Simulation summary

rocksalt ZrN in #225
functional: GGA-PBEsol
V/N: 12 Å3/atom
expt.: volume = 11.99 Å³/atom (diffraction)

Pd₂PtNi₅ in #123
functional: SevenNet-l3i5 (machine-learned potential)
Hill shear modulus: 61.99 GPa
modulus of elasticity (Hill average): 167.4 GPa
C11: 284.5 GPa
C12: 123.0 GPa
C13: 162.4 GPa
C33: 215.3 GPa

InAlPBi in P3m1, on the lattice of InAlPSb
functional: PBE+D3
calculated band gap Eg: 0.0 eV

FeCoAs₂ in #31, (001) plane strained biaxially by -2.4%
functional: GGA-PBEsol
avg. in-plane stress (+ = tension): -9.044 GPa

PbO, two-dimensional crystal
functional: rSCAN
calculated band gap Eg: 3.2 eV

CdZnSe₂ in #156
functional: GGA-PBEsol
lowest zone-centre optic mode frequency (negative when imaginary): 38.92 cm^-1

Zn₄S₃O in #8, (010) plane strained biaxially by -1.2%
functional: GGA-PBEsol
longest O bond length in the first coordination shell: 2.114 Å
relative change in the (010) interplanar spacing: 1.151 %

RuCo₂Si₆ in #164, (112̄0) plane strained biaxially by -1%
functional: GGA-PBEsol
relative change in the (112̄0) interplanar spacing: 1.117 %